First-principles data

* SrPbRuFeO6 (F-43m): GGA-PBE formation energy -1.48 eV per atom
* Cd5SeTe4 (R3m): SevenNet-l3i5 (machine-learned potential) formation energy -0.50 eV per atom
* MoTiTe$_{3}$Se, 2D sheet: GGA-PBE formation energy -0.47 eV per atom
* Ni$_{2}$CoFe (No. 47): GGA-PBEsol formation energy 0.10 eV per atom
* Janus SnSSe (P3m1): DFT-LDA (remark: doubtful: it includes the strain energy of another functional's geometry) formation energy -0.41 eV per atom
* Mo$_{3}$WSeS$_{5}$Te$_{2}$ (No. 6): SevenNet-l3i5+D3(BJ) (machine-learned potential) formation energy -0.73 eV per atom
* 2H-Si$_{0.5}$Ge$_{0.5}$: MS2 (remark: doubtful: it includes the strain energy of another functional's geometry) formation energy 0.06 eV per atom
* Na5Li3O4 (P-43m): MACE-MPA-0 (machine-learned potential) formation energy -1.42 eV per atom
* WHf (No. 221): MACE-MPA-0 (machine-learned potential) formation energy 0.19 eV per atom
* 2H-SnS$_{2}$ (No. 164): SevenNet-0+D3(BJ) (machine-learned potential) formation energy -0.54 eV per atom; vs lab value: formation enthalpy -153.6 kJ/mol, or -0.5307 eV/atom (hexagonal, 298.15 K)
* In$_{2}$Al$_{2}$PAs$_{2}$Sb (No. 65): GGA-PBEsol formation energy -0.05 eV per atom
* Sn$_{2}$AuPt$_{3}$La$_{2}$Si$_{2}$ (No. 5): SCAN (remark: doubtful: it includes the strain energy of another functional's geometry) formation energy -0.97 eV per atom
* elpasolite InAgCs$_{2}$Cl$_{6}$: PET-OMat-S (machine-learned potential) formation energy -1.56 eV per atom
* SnGeSi$_{4}$ (No. 8): PET-OMat-S (machine-learned potential) formation energy 0.16 eV per atom
* Ge$_{3}$STe$_{2}$ (No. 8): SevenNet-0 (machine-learned potential) (remark: doubtful: it relaxed to a cell whose proportions differ from the given one's by over 8%) formation energy -0.14 eV per atom
* ZrHf$_{3}$Ge$_{2}$Si$_{6}$ (No. 5): r2SCAN meta-GGA (remark: doubtful: it includes the strain energy of another functional's geometry) formation energy -0.47 eV per atom
* Y2BiNbO7 (Imma): SevenNet-l3i5+D3(BJ) (machine-learned potential) formation energy -2.75 eV per atom
* SnPtS4 (P2/m), sheet, 1 layer: PET-OMat-S+D3(BJ) (machine-learned potential) formation energy -0.43 eV per atom
* InAl3N2AsP (Pm): PET-MAD-S 1.6 (machine-learned potential) formation energy -0.61 eV per atom
* ordered Mg$_{0.8}$Cd$_{0.2}$O (No. 71): SevenNet-0 (machine-learned potential) formation energy -2.34 eV per atom
* Zn$_{7}$HgSe$_{7}$S (No. 6): SevenNet-l3i5 (machine-learned potential) formation energy -0.64 eV per atom
* ordered NiGe$_{0.25}$Si$_{0.75}$ (No. 6): revTPSS (remark: doubtful: it includes the strain energy of another functional's geometry) formation energy -0.51 eV per atom
* BiNbTe4 (#74): SevenNet-l3i5+D3(BJ) (machine-learned potential) formation energy -0.22 eV per atom
* Ge$_{5}$Si$_{9}$ (No. 160): SCAN (remark: doubtful: it includes the strain energy of another functional's geometry) formation energy 0.03 eV per atom
* Ge$_{2}$Sb$_{4}$Se$_{3}$Te$_{5}$ (No. 8), 2D sheet, 1 layer: r2SCAN+rVV10 (remark: doubtful: it includes the strain energy of another functional's geometry) formation energy -0.09 eV per atom
* MnMg$_{2}$B$_{6}$ (No. 12): PET-OMat-S (machine-learned potential) formation energy -0.17 eV per atom
* Cd2HgZn2Se4S (Cm): GGA-PBEsol formation energy -0.52 eV per atom
* alpha-MoSi2 (I4/mmm): r2SCAN meta-GGA (remark: doubtful: it includes the strain energy of another functional's geometry) formation energy -0.46 eV per atom; vs lab value: formation enthalpy -132 kJ/mol (298 K, Knudsen effusion)
* K4TaNb3S12 (R3m): MS2 formation energy -1.00 eV per atom
* PdNiGeSi (Pmn21): SevenNet-0 (machine-learned potential) (remark: doubtful: it relaxed to a cell whose proportions differ from the given one's by over 8%) formation energy -0.43 eV per atom
* Al$_{6}$Cu$_{3}$IrRu$_{4}$ (No. 38): PET-OMAD-S (machine-learned potential) formation energy -0.45 eV per atom
* Rh$_{3}$Te$_{2}$ (No. 63): GGA-PBE (remark: doubtful: it includes the strain energy of another functional's geometry) formation energy -0.06 eV per atom